First-principles data

Formula & Space group & Case & Theory & Remark & Computed band gap E$_{g}$ [eV] & lab value \\
\hline
tetragonal barium peroxide & I4/mmm & - & DFT (LDA) & - & 2.05 & - \\
tin(II) sulfide & P3m1 & biaxially strained by +1.5% in the (0001) plane & hybrid DFT (HSE06) & - & 0.66 & unstrained SnS (orthorhombic): band gap = 1.09 eV (indirect, bulk) \\
Hf$_{2}$N$_{2}$S & Immm & -2.4% axial strain in the [010] direction & hybrid DFT (HSE06) & - & 3.17 & - \\
Sc3InO6 & P-3m1 & - & GW (G0W0@HSE06) & - & 4.84 & - \\
Cd2MnS3 & P63mc & - & WC & not the ground state & 0.61 & - \\
molybdenum mononitride & P6$_{3}$/mmc & -0.75% axial strain in the [0001] direction & HSE12 & - & 0.00 & unstrained MoN (phase not stated): band gap = 0 eV (a metal, no gap) \\
NaLi$_{2}$LaP$_{2}$ & P$\bar{3}$m1 & - & hybrid DFT (HSE06) & - & 1.20 & - \\
rhombohedral graphite (C) & R-3m & -0.8% biaxial strain in the (0001) plane & r2SCAN+rVV10 & - & 0.00 & unstrained C (phase not stated): band gap = 5.4 eV \\
TiCuZnAl & Pmmm & on the lattice of TiAuZnAl & BLYP & - & 0.00 & - \\
IrAsTe & Pmn2$_{1}$ & - & hybrid DFT (HSE06) & - & 0.63 & - \\
KNaTl$_{2}$O$_{2}$ & Cm & - & DD-RSH-CAM & - & 2.21 & - \\
Ti$_{4}$O$_{2}$PSe & P$\bar{6}$m2 & - & hybrid DFT (HSE06) & - & 0.00 & - \\
Ba$_{2}$Zn$_{2}$AsSbF$_{2}$ & P4mm & -1.5% axial strain in the [100] direction & PBE0-1/3 & - & 1.69 & - \\
cadmoselite (cadmium selenide) & - & - & B1WC & - & 1.48 & band gap = 1.7 eV (hexagonal) \\
NbSn$_{2}$ & I4/mcm & - & r2SCAN+D3(BJ)+SOC & - & 0.00 & NbSn2 (Fddd): band gap = 0 eV (a metal, no gap) \\
ZnAl$_{2}$SeTe$_{3}$ & P1 & -1.5% axial strain in the [001] direction & hybrid DFT (HSE06) & - & 2.46 & - \\
Cd$_{4}$SnS$_{4}$Te & R3m & - & DFT-PBEsol & - & 0.00 & - \\
Ge$_{3}$O$_{4}$ & P2$_{1}$/c & -0.75% axial strain in the [001] direction & r2SCAN+rVV10 & - & 2.70 & - \\
MnCuN & P4/nmm & at 12 GPa & r2SCAN-L & - & 0.00 & - \\
In$_{2}$GeI$_{4}$ & C2/m & at the lattice parameters of In$_{2}$SnI$_{4}$ & hybrid DFT (HSE06) & - & 1.95 & - \\
WTiSi3C5 & P3m1 & -2.4% uniaxial strain along [11-20] & hybrid DFT (HSE06) & - & 0.00 & - \\
TaTiSi & Fmmm & at the lattice parameters of HfTiSi & DFT (r2SCAN) & - & 0.00 & - \\
Cu$_{3}$AuSn$_{2}$ & P$\bar{3}$m1 & - & HISS & - & 0.00 & - \\
CuAgAl2O4 & P-6m2 & 1 + 1 superlattice & DD-r2SCANH & - & 2.67 & - \\
Zn$_{5}$S$_{2}$Se$_{2}$Te & Imm2 & - & AM05 & - & 1.10 & - \\
Sc$_{3}$AlN$_{4}$ & C2/m & - & B3LYP & - & 1.80 & - \\
FrAuS & Cmcm & - & hybrid DFT (HSE06) & - & 2.64 & - \\
LuAuSi & P63mc & - & AM05 & - & 0.00 & - \\
yttrium niobate & P2/c & -1.2% axial strain in the [100] direction & hybrid DFT (HSE06) & - & 5.07 & unstrained YNbO4 (monoclinic fergusonite, C2/c): band gap = 4.56 eV (powder, 300 K, diffuse reflectance) \\
Ba2V3O9 & P21 & +0.75% uniaxial strain along [001] & PBEsol+DMFT & - & 0.76 & - \\
PbNbNO$_{2}$ & I4cm & - & HISS & - & 2.54 & - \\
CuIn$_{2}$BiSe$_{2}$ & I$\bar{4}$m2 & - & HISS & - & 0.00 & - \\